Calculated properties

Al$_2$Ta (space group P6$_2$22, hexagonal)
functional: PET-OMat-S (machine-learned potential)
lowest optical phonon at the zone centre (negative if imaginary): -76.64 cm⁻¹

GaInNAs (space group Pmm2, orthorhombic)
functional: PBE
volume: 19 Å³ per atom

Ni$_2$ErSi$_2$ (space group I4/mmm, tetragonal), +1.5% isotropic strain within the (100) plane
functional: CHGNet 0.3.0 (machine-learned potential)
energy relative to the unstrained cell: 2.839 meV/atom
mean in-plane stress, positive in tension: 2.055 GPa

WSSe, sheet, +1.5% uniaxial strain along a shortest lattice vector
functional: PBEsol
remark: doubtful
ionization energy: 5.1 eV

SiSe2 (space group Pa-3)
functional: PBEsol+D3(BJ)
density of states within about 0.4 eV of the Fermi level: 0.404 states/eV per atom

stannous fluoride (space group P4$_2$/mnm, tetragonal)
functional: LDA
calculated smallest direct gap: 2.542 eV

ordered Sn$_{0.25}$Ge$_{0.25}$Si$_{0.5}$O$_2$ (space group Cmm2, orthorhombic), -2% isotropic strain within the (001) plane
functional: MACE-MPA-0 (machine-learned potential)
energy relative to the unstrained cell: 9.871 meV/atom
mean in-plane stress, positive in tension: -8.707 GPa

PdCo (space group Pmm2, orthorhombic), spin polarisation off
functional: SCAN
remark: doubtful: it includes the strain energy of another functional's geometry
energy relative to the ferromagnetic start: 903.5 meV per Co atom

Pb$_6$S$_5$Se (space group C2/m, monoclinic), pressure: 2 GPa
functional: PET-OMat-S (machine-learned potential)
volume: 27 Å³ per atom

ordered Ge$_{0.875}$Sn$_{0.125}$ (space group P3m1, trigonal), +1.5% isotropic strain within the (0001) plane
functional: GFN1-xTB (tight binding)
remark: without LO-TO splitting
highest zone-center phonon: 250 cm⁻¹
experiment: Ge0.875Sn0.125 (alloy, diamond cubic, biaxially strained, Fd-3m): highest zone-centre phonon = 295 cm⁻¹ (film, 125 K, Raman spectroscopy)

SnCd$_2$Ag$_4$Mg (space group R-3m, rhombohedral)
functional: TPSS
remark: doubtful: it includes the strain energy of another functional's geometry
formation energy: -0.1 eV per atom

TiCsBr$_3$ (space group P6$_3$/mmc, hexagonal)
functional: HSEsol
magnetic moment: 0.2 μB per atom

Nb3Co2NiSi3 (space group P3m1), on the lattice of V3Co2NiSi3
functional: r2SCAN
calculated band gap: 0.0 eV

ordered CuIn$_{0.5}$Ga$_{0.5}$O$_2$ (space group P-3m1, trigonal), [1-100]–[0001] shear strain: +3.38%
functional: LDA
lowest optical phonon at the zone centre (negative if imaginary): 35.13 cm⁻¹

ordered Si$_{0.5}$Sn$_{0.5}$ (space group Pmma, orthorhombic), uniaxially strained by -3% along [010]
functional: WC
remark: without LO-TO splitting
highest zone-center phonon: 411 cm⁻¹

B2 VRu (space group Pm-3m)
functional: LDA
volume: 13 Å³ per atom
experiment: volume = 13.37 Å³/atom (diffraction)

ordered Cd$_{0.5}$Zn$_{0.5}$F$_2$ (space group Cmmm, orthorhombic), -3% [100] uniaxial strain, lateral dimensions fixed
functional: HSE06@PBE
calculated smallest direct gap: 5.370 eV

ordered Hf$_{0.5}$Zr$_{0.5}$N (space group P-6m2, hexagonal), uniaxially strained by +1% along [1-100]
functional: PBE
calculated band gap: 0.0 eV

ordered K$_{0.5}$Li$_{0.5}$TaO$_3$ (space group R32, rhombohedral)
functional: PBEsol
electron effective mass: 0.48 electron masses

SnCs$_2$Cl$_3$I$_3$ (space group R3m, rhombohedral)
functional: SevenNet-l3i5 (machine-learned potential)
formation energy: -1.3 eV per atom

fluorite-type SiO2 (space group Fm-3m)
functional: PBEsol
calculated band gap: 2.0 eV
experiment: SiO2 (amorphous, fused silica): band gap = 9.0 eV (298 K)

InGaAsSb (space group R3m)
functional: LDA
formation energy: -0.2 eV per atom

B2NP (space group R3m), +0.75% biaxial strain in the (0001) plane
functional: PBE
energy relative to the unstrained cell: 1.472 meV/atom
mean in-plane stress, positive in tension: 3.689 GPa

titanium(III) oxychloride, isolated sheet
functional: LDA
density of states within about 0.2 eV of the Fermi level: 0.471 states/eV per atom

ordered AgGa$_{0.25}$Al$_{1.75}$ (space group R3m, rhombohedral)
functional: MACE-MPA-0 (machine-learned potential)
volume: 19 Å³ per atom

ZrHf$_2$Si$_3$N$_8$ (space group P1, triclinic)
functional: PBEsol
electron effective mass: 1.05 electron masses

WTaS$_2$Se$_2$ (space group P3m1, trigonal), -3% isotropic strain within the (0001) plane
functional: PBE+D3(BJ)
lattice constant a: 3.190 Å
lattice constant c: 12.45 Å
density: 8.885 g/cm³
mean distance to the nearest neighbour: 2.461 Å
shortest distance from S to its first shell of neighbours: 2.406 Å
longest distance from S to its first shell of neighbours: 2.433 Å

ordered Zn$_{0.5}$Mg$_{0.5}$S$_{0.5}$Se$_{0.5}$ (space group P3m1, trigonal), pressure: 1.5 GPa
functional: HSE06@PBE
calculated smallest direct gap: 3.107 eV

ilmenite cadmium metastannate
functional: HSE06@PBE
calculated smallest direct gap: 2.750 eV
experiment: band gap = 3.07 eV (ilmenite)

NbZr$_2$HfO$_8$ (space group Pmm2, orthorhombic), +2.4% isotropic strain within the (001) plane
functional: PBE
remark: doubtful: the average over energy may be far from the value at the Fermi level itself, and can even change the other way
density of states within about 0.4 eV of the Fermi level: 0.253 states/eV per atom

SiSSe (space group P3m1, trigonal)
functional: PBE+D3(BJ)
remark: doubtful
elastic constant C11: 182.7 GPa

WZrS$_4$ (space group P-6m2, hexagonal)
functional: PBE
remark: doubtful: it includes the strain energy of another functional's geometry
formation energy: -1.0 eV per atom